Simulation summary

| Crystal | Space group | System | lab value | Method | Remark | Calculated VBM–CBM gap [eV] |
|---|---|---|---|---|---|---|
| Ge5 Si9 | Imm2 | - | - | DFT (LDA) | - | 0.24 |
| As1 Bi1 Ge2 Te5 | P3m1 | P3m1 order with 10% unlike pairs | - | DFT (LDA) | - | 0.00 |
| Hg6 S1 Se3 Te2 | P3m1 | on the lattice of Cd6SSe3Te2 | - | DFT (LDA) | - | 0.00 |
| Ag1 Au1 Cl5 Li3 | Imm2 | - | - | DFT (LDA) | - | 0.84 |
| WP | P-6m2 | on the lattice of NbP | unstrained WP (Pnma): band gap = 0 eV (a metal, no gap) | DFT-r2SCAN | - | 0.00 |
| Ge1 Hf1 O8 Si1 Zr1 | I4̄ | - | - | DFT-PBE | - | 4.05 |
| ordered Hf₀.₇₅Ti₀.₂₅S₂ | P3̄m1 | - | - | r2SCAN+rVV10 | - | 0.69 |
| ordered CdCl₁.₅Br₀.₅ | P6̄m2 | - | - | HSE06+D4 | - | 2.40 |
| ordered Zn₀.₂₅Cd₀.₇₅S | P4̄3m | - | - | WC | - | 1.35 |
| ordered In₁.₅Al₀.₅O₃ | R3 | +1.6% biaxial strain in the (0001) plane | - | RPBE | - | 1.87 |
| Hf2 O8 Ti1 Zr1 | R3m | - | - | DFT-r2SCAN | - | 2.33 |
| C1 N1 Zr3 | R3c | +2% biaxial strain in the (10-10) plane | - | DFT-PBEsol | - | 0.00 |
| In3GaSe3S | P3m1 | +2.25% biaxial strain in the (0001) plane, other dimensions held | - | HSE06@PBE | - | 0.73 |
| ordered Hf₀.₅Ti₀.₅N | C2/m | - | - | PW91 | - | 0.00 |
| Cl1 Cs1 F1 Rb1 | P4mm | - | - | DFT (LDA) | - | 4.49 |
| Ge2 Ni1 Pt5 Si1 | Pm | - | - | DFT-r2SCAN | - | 0.00 |
| ordered Ga₀.₇₅Al₀.₂₅ | I4/mmm | - | - | DFT-PBE | - | 0.00 |
| Br1 Cl2 Na3 | P6̄m2 | -1.5% biaxial strain in the (0001) plane | - | HSE06+D3(BJ) | - | 5.20 |
| ScCdInO4 | Imma | -1.5% uniaxial strain along [100] | - | DFT-PBE | - | 1.87 |
| In1 S2 Se2 Ta1 | Pm | - | - | GW (G₀W₀@PBE) | doubtful: the step to a band edge, which was taken from another method's bands, may not hold here | 0.45 |
| Ga2Al2P3As | Pm | +3.6% biaxial strain in the (100) plane, other dimensions held | - | DFT-PBEsol | - | 0.89 |
| Al4 Co1 Ni3 | P4/mmm | +0.75% biaxial strain in the (001) plane | - | DFT-PBEsol | - | 0.00 |
| Ba1 F1 N1 Zn1 | P4/nmm | - | - | GW (G₀W₀@PBEsol) | - | 2.40 |
| B2 Be3 O6 | P4₂/mnm | -3% uniaxial strain along [100], other dimensions held | - | DFT (LDA) | - | 7.42 |
| Al3 Ga1 In2 N6 | P31m | - | - | DFT-PBE | - | 1.42 |
| Sn3PO4F3 | R3 | +1% biaxial strain in the (0001) plane | Sn3PO4F3 (R3): optical gap = 4.31 eV (at room temperature, by diffuse reflectance, on a powder) | DFT-PBEsol | - | 3.81 |
| zirconium tetrachloride | P2/c | -0.75% biaxial strain in the (010) plane | - | revTPSS | - | 3.72 |
| Ni1 P1 S4 | - | nanosheet | - | DFT-PBE | - | 0.00 |
| W3MoO12 | Pmm2 | -0.8% biaxial strain in the (001) plane | - | DFT-r2SCAN | - | 0.68 |
| Pt1 Se8 Sn3 | P3̄m1 | +2% biaxial strain in the (0001) plane | - | rev-vdW-DF2 | - | 0.00 |
| Sc2InN3 | C2/m | C2/m order with 44% unlike pairs | - | DFT-PBE | - | 1.18 |
| Hg2 Mg4 S1 Se1 Te4 | C2 | - | - | DFT-HSE06 | - | 1.73 |